First-principles data

## Al3GaIn2P6 [P-4m2], -3% equibiaxial strain in (110)
DFT (PBEsol) results
remark: doubtful
electron effective mass m*: 0.34 m0

## Al2LaLuO6 [P4/mmm]
SevenNet-0 (machine-learned potential) results
frequency of the lowest Γ-point optical mode (negative values denote imaginary frequencies): -111.9 cm⁻¹

## rock-salt LuS [Fm-3m]
rSCAN results
atomic volume: 19 Å³ per atom
experiment: volume = 18.85 Å³/atom (diffraction)

## AuCs2O6Pt [Fm-3m], at 5 GPa
DFT (PBE) results
cell parameter a: 8.342 Å
ρ_calc: 8.625 g/cm3
⟨d_NN⟩: 2.191 Å
shortest Pt–neighbor distance in the first coordination shell: 1.972 Å
longest Pt bond length in the first coordination shell: 1.972 Å
volume change: -6.033 %